## ScBPAs [R3m, #160]
GGA-PBEsol results
V/N: 18.5 Å3/atom

## Li2YBiS4 [C2/m, #12]
revPBE results
V/N: 21.9 Å3/atom

## weberite-type Y3TaO7 [C2221, #20]
GGA-PBEsol results
V/N: 13.1 Å3/atom
lab value: volume = 13.17 Å³/atom (diffraction)

## Zn [Fmmm]
PET-OMat-S (machine-learned potential) results
remark: doubtful: it relaxed to a cell whose proportions differ from the given one's by over 8%
V/N: 15.4 Å3/atom
lab value: Zn (P63/mmc): volume = 15.21 Å³/atom (diffraction)

## Bi3SbSeTe5 [Cm, #8], -1% equibiaxial strain in (100)
PET-OMat-S+D3(BJ) (machine-learned potential) results
V/N: 32.2 Å3/atom

## layered perovskite potassium tetrafluoronickelate
MACE-MPA-0 (machine-learned potential) results
V/N: 15.8 Å3/atom
lab value: volume = 15.06 Å³/atom (diffraction)

## Sn6O [P-31m, #162]
GFN1-xTB (tight binding) results
V/N: 18.1 Å3/atom

## Al4ZrC4 [P-3m1], at 12 GPa
GGA-PBE results
V/N: 11.2 Å3/atom

## Sn2TiTaO6 [P4/mmm, #123]
r²SCAN results
V/N: 12.7 Å3/atom

## BaGa2H2 [P-3m1, #164], uniaxial [0001] strain of +1.5%
r²SCAN results
V/N: 17.7 Å3/atom
lab value: unstrained BaGa2H2 (P-3m1): volume = 17.40 Å³/atom (diffraction)

## Ga4SeS3 [P3m1, #156], +1.5% equibiaxial strain in (0001)
PET-OMat-S+D3(BJ) (machine-learned potential) results
V/N: 22.8 Å3/atom

## chromium niobate [I-4m2, #119], -0.5% equibiaxial strain in (110)
GGA-PBEsol results
V/N: 11.8 Å3/atom

## Mo [Im-3m], at 10 GPa
r2SCAN+rVV10 results
V/N: 15.1 Å3/atom
lab value: Mo (Im-3m) at ambient pressure: volume = 15.58 Å³/atom (diffraction)

## Au3In [Pmmn, #59]
GGA-PBEsol results
V/N: 17.9 Å3/atom
lab value: volume = 17.98 Å³/atom (diffraction)

## SnGeGaSb3Te8 [Pm, #6], uniaxial [010] strain of +1.2%
DFT-LDA results
V/N: 28.8 Å3/atom

## SrCaPt3O8 [R3m, #160], uniaxial [11-20] strain of -0.8%
PET-OMAD-S (machine-learned potential) results
V/N: 13.5 Å3/atom

## Gd2Zn6Si3 [P-62m, #189]
PBE+U results
V/N: 17.8 Å3/atom

## alpha-germanium monotelluride, uniaxial [11-20] strain of +0.5%
PET-MAD-S 1.6 (machine-learned potential) results
V/N: 27.9 Å3/atom
lab value: unstrained GeTe (Fm-3m): volume = 26.81 Å³/atom (diffraction)

## NbWSe4 [P-3m1, #164], -2.4% equibiaxial strain in (0001)
GFN1-xTB (tight binding) results
V/N: 17.6 Å3/atom

## Sn2PbSi5 [Cmm2, #35], +1% equibiaxial strain in (001)
GFN1-xTB (tight binding) results
V/N: 25.8 Å3/atom

## CeNi5 [P6/mmm, #191], at 12 GPa, initial structure Cccm
MACE-MPA-0 (machine-learned potential) results
V/N: 12.9 Å3/atom
lab value: CeNi5 (P6/mmm) at ambient pressure: volume = 13.62 Å³/atom (diffraction)

## Mg2LiPd [Fm-3m]
WC results
V/N: 16.7 Å3/atom

## Ga3P2As [Cc], -3% biaxial strain in the (001) plane
GFN1-xTB (tight binding) results
V/N: 21.9 Å3/atom

## ilmenite-type ZnSiO3 [R-3]
PET-MAD-S 1.6 (machine-learned potential) results
V/N: 8.9 Å3/atom
lab value: ZnSiO3 (C2/c): volume = 11.05 Å³/atom (diffraction)

## TiWNi2Si4 [P2/m, #10]
GGA-PBE results
V/N: 13.4 Å3/atom

## palladium diarsenide [C2/c, #15]
PET-OMat-S (machine-learned potential) results
V/N: 20.5 Å3/atom
lab value: PdAs2 (Pa-3): volume = 17.87 Å³/atom (diffraction)

## SiGe5N8 [Pm, #6], +0.75% equibiaxial strain in (001)
PET-MAD-S 1.6+D3(BJ) (machine-learned potential) results
V/N: 12.0 Å3/atom

## Ti2Pt2GeSi [Pmn21, #31]
SevenNet-0 (machine-learned potential) results
V/N: 15.5 Å3/atom

## PdIn [Pm-3m], at 9 GPa
r²SCAN results
V/N: 16.5 Å3/atom

## L21 MnCo2Si, at p = 5 GPa
GGA-PBEsol results
V/N: 10.5 Å3/atom
lab value: MnCo2Si (Fm-3m) at ambient pressure: volume = 11.09 Å³/atom (diffraction)

## PdNiGeSi [Pmm2], at 4.5 GPa
GGA-PBE results
V/N: 13.6 Å3/atom

## HfZrN2 [P-3m1, #164]
MACE-MPA-0 (machine-learned potential) results
V/N: 12.3 Å3/atom